{"formula": "CuSbS₂", "sg": "Pnma", "xc": "DFT-PBEsol", "average volume per atom [Å^3/atom]": 20, "expt.": "volume = 20.69 Å³/atom (diffraction)"}
{"formula": "MgZn2S2Se", "sg": "P3m1", "xc": "DFT-PBEsol", "bulk modulus K [GPa]": 66}
{"formula": "hexagonal-diamond Ge", "sg": "P63/mmc", "xc": "GFN1-xTB (tight binding)", "average volume per atom [Å^3/atom]": 24, "expt.": "Ge (Fd-3m): volume = 22.64 Å³/atom (298 K, diffraction)"}
{"formula": "monoclinic HfO₂", "sg": "P2₁/c", "case": "-0.5% biaxial strain in the (100) plane", "xc": "DFT-PBE", "unit-cell edge length a [Å]": 5.187, "lattice parameter b [Å]": 5.191, "length of lattice vector c [Å]": 5.316, "theoretical density [g/cm^3]": 9.910, "mean nearest-neighbour distance [Å]": 2.091, "shortest center-to-vertex distance in the Hf coordination polyhedron [Å]": 2.057, "expt.": "HfO2 (P21/c): a = 5.117, b = 5.175, c = 5.291 Å (on the paper's own axes); unstrained HfO2 (monoclinic, baddeleyite type, P21/c): density = 10.108 g/cm³ (298 K, X-ray density)"}